Formula & Space group & System & Theory & Theoretical band gap [eV] & measured \\
\hline
ordered SnS₁.₂₅Se₀.₇₅ & P3m1 & biaxial ε∥ = -4.5%, (0001) plane & LDA & 0.00 & unstrained SnS1.25Se0.75 (alloy, P-3m1): optical gap 1.71 eV (300 K, piezoreflectance) \\
ZrCSi & Fdd2 & 1.5 GPa & AM05 & 0.00 & - \\
AsTaF₈ & Cmmm & 1.5 GPa & PBE0@PBE & 5.00 & - \\
CoRu₂W & P4/mmm & - & WC & 0.00 & - \\
Ni₆Ca₂P₅ & I4/mmm & uniaxial [001] strain of -1.5% & GGA-PBEsol & 0.00 & - \\
ordered Sn₀.₂₅Si₀.₇₅O₂ & P3m1 & - & HSE & 5.05 & - \\
PbSnNa₂I₆ & P4/m & - & HSE06@PBE & 1.49 & - \\
BiAgO₂ & C2/c & cell parameters taken from KBiO₂ & HSE06@PBE & 2.20 & - \\
GeHf5N8 & R-3m & - & PBE0@PBE & 2.40 & - \\
IrTe₂ & Pnnm & - & HSEsol & 0.00 & IrTe2 (C2/m): band gap 0 eV (a metal, no gap) \\
Zr3HfO8 & Pmm2 & - & HSE06@PBE & 6.18 & - \\
SnTi₂HfO₈ & Imm2 & - & WC & 1.74 & - \\